First-principles data

compound & space group & system & method & result & expt. \\
\hline
ZnAlPSe & R3m & - & r2SCAN meta-GGA & bulk modulus 77 GPa & - \\
Zr$_{3}$V$_{4}$Fe$_{2}$ & P$\bar{1}$ & - & r2SCAN meta-GGA & largest atomic moment 2.33 μB; magnetisation 0.02 T; size of the spin polarisation at Fermi level 33 % & - \\
ZrNi$_{6}$Si$_{6}$ & P6/mmm & - & r2SCAN meta-GGA & density 6.46 g/cm³; energy above competing phases 71 meV/atom; cohesive energy 5.29 eV/atom; states at Fermi level 0.63 per eV per atom & - \\
β-Ti3Au & Pm-3n & - & r2SCAN+rVV10 & volume 16.3 Å³ per atom & volume 16.54 Å³/atom (diffraction) \\
Ir2AuBe3 & P4/mmm & - & r2SCAN meta-GGA & root-mean-square Fermi velocity 10.77 10⁵ m/s; plasma frequency along a 7.24 eV; plasma frequency along b 7.24 eV; plasma frequency along c 5.39 eV & - \\
Mg2GeSiN4 & Pc & - & r2SCAN+rVV10 & magnetic moment 0.00 μB per atom & - \\
CsPaO$_{3}$ & Pm$\bar{3}$m & - & DD-RSH-CAM with spin-orbit coupling & theoretical excess of the least direct gap over the band gap by DD-RSH-CAM 0.35 eV & - \\
Zn$_{2}$ScSbO$_{6}$ & R3 & temperature: 300, mass of: Zn, mass: 24.3 & Boltzmann equation in r2SCAN, with Zn's mass set to 24.3 & mean lattice thermal conductivity at 300 K by the Boltzmann equation in r2SCAN, with one element's mass changed 5.95 W/(m K); lattice thermal conductivity in its best direction at 300 K by the Boltzmann equation in r2SCAN, with one element's mass changed 6.09 W/(m K); lattice thermal conductivity in its worst direction at 300 K by the Boltzmann equation in r2SCAN, with one element's mass changed 5.67 W/(m K); ratio of the best direction's lattice thermal conductivity to the worst's at 300 K by the Boltzmann equation in r2SCAN, with one element's mass changed 1.07; mean lattice thermal conductivity with one isotope of each element at 300 K by the Boltzmann equation in r2SCAN, with one element's mass changed 5.97 W/(m K); mean width of the phonons, as a share of their frequency, at 300 K by the Boltzmann equation in r2SCAN, with one element's mass changed 2.44 % & - \\
sulphotsumoite (Bi$_{3}$Te$_{2}$S) & - & - & Meep, on r2SCAN+rVV10 & wire-grid extinction ratio at 193 nm 9.3 dB; wire-grid transmittance at 193 nm 22 % & - \\
RbGe$_{3}$As$_{3}$ & Pnma & - & AMSET without the carriers' screening of phonons (r2SCAN's bands fitted to HSE06's, with spin-orbit coupling) & share of polar phonons in the pure crystal's scattering of holes at 600 K 79 %; ratio of the best axis's peak power factor with holes at 600 K by AMSET to the worst axis's at that doping 9.5; peak power factor with holes at 600 K by AMSET along the best axis 16.5 μW/(cm K²); conductivity with 10¹⁹ holes per cm³ at 600 K by AMSET 7 S/cm; mobility with 10¹⁹ holes per cm³ at 600 K by AMSET 4 cm²/(V s) & - \\
schafarzikite-type MgSb$_{2}$O$_{4}$ & - & - & r2SCAN meta-GGA & lattice thermal conductivity along a at 300 K by the Boltzmann equation in r2SCAN 3.58 W/(m K); lattice thermal conductivity along b at 300 K by the Boltzmann equation in r2SCAN 3.58 W/(m K); lattice thermal conductivity along c at 300 K by the Boltzmann equation in r2SCAN 6.24 W/(m K); free path beyond which half of the heat is carried at 300 K by the Boltzmann equation in r2SCAN 29.8 nm; mean lattice thermal conductivity with one isotope of each element at 300 K by the Boltzmann equation in r2SCAN 4.54 W/(m K); share of the heat-carrying phonons' scattering that is by four-phonon collisions at 300 K by the Boltzmann equation in r2SCAN 16.8 % & - \\
MnSn(PO$_{4}$)$_{2}$ & P2$_{1}$/m & - & r2SCAN+U & magnetic moment 0.00 μB per atom & - \\